First-principles data

Crystal & Space group & System & measured & Theory & Remark & Result \\
\hline
Li2TeCl6 & P-31m & - & - & HSE06+D3 & - & calculated minimum direct band gap 3.576 eV; hole effective mass (harmonic mean over directions) 2.099 mₑ \\
SnGeSb$_4$Te$_8$ & No. 12 & - & - & HSE06@PBE & - & calculated minimum direct band gap 0.521 eV \\
Sn$_2$S$_3$Se & No. 2 & two-dimensional (2D) nanosheet, 2 layers & - & PBEsol+D3(BJ) & - & calculated minimum direct band gap 1.206 eV \\
Ba$_5$Sb$_4$(001) slab & No. 64 & 13.5 Å film & - & HSE06 hybrid DFT & - & calculated minimum direct band gap 1.206 eV \\
MgC$_2$(100) slab & No. 136 & 3.9 Å film & - & DFT-LDA & - & calculated minimum direct band gap 3.467 eV \\
alpha-RuP$_4$(010) slab & - & 7.0 Å film & bulk RuP4 (r, CdP4 type, P21/c): band gap 0.38 eV (powder, 300 to 500 K, thermal gap, twice the resistivity activation energy, resistivity vs temperature) & GW (G₀W₀@r2SCAN) & doubtful & calculated minimum direct band gap 0.720 eV \\
MgBi$_2$F$_{12}$ & No. 2 & two-dimensional (2D) nanosheet, 2 layers & - & HSE12s & - & calculated minimum direct band gap 5.385 eV \\
Cs$_2$TeCl$_4$Br$_2$(101) slab & No. 139 & 12.2 Å film & - & N12-SX & - & calculated minimum direct band gap 3.337 eV \\
BaSnO3 & C2/c & - & BaSnO3 (cubic perovskite, Pm-3m): smallest direct gap 3.57 eV (single crystal, 300 K, STEM-EELS) & mBEEF & - & calculated minimum direct band gap 3.221 eV \\
HgZn$_2$S$_2$Se(11-20) slab & No. 156 & 7.9 Å film & - & HSE06 hybrid DFT & - & calculated minimum direct band gap 2.431 eV \\
YScO$_3$(10-11) slab & No. 148 & 9.1 Å film & - & DFT (PBEsol) & - & calculated minimum direct band gap 3.164 eV \\
Bi$_5$SbS$_2$Te$_7$ & No. 8 & - & - & HSE06+D3(BJ) & - & calculated minimum direct band gap 0.985 eV; hole effective mass (harmonic mean over directions) 0.290 mₑ \\
Pb$_2$O$_3$(001) slab & No. 14 & 7.2 Å film & - & HISS & - & calculated minimum direct band gap 2.382 eV \\
CaMgF$_4$(110) slab & No. 15 & 9.6 Å film & - & GAM & - & calculated minimum direct band gap 6.160 eV \\
Pb$_4$SSe$_2$Te(001) slab & No. 12 & 21.3 Å film & - & DFT (PBEsol) & - & calculated minimum direct band gap 0.622 eV \\
CsCdBiBr6 & P312 & (11-20) surface, 3.6 Å film & - & DFT (PBEsol) & - & calculated minimum direct band gap 2.668 eV \\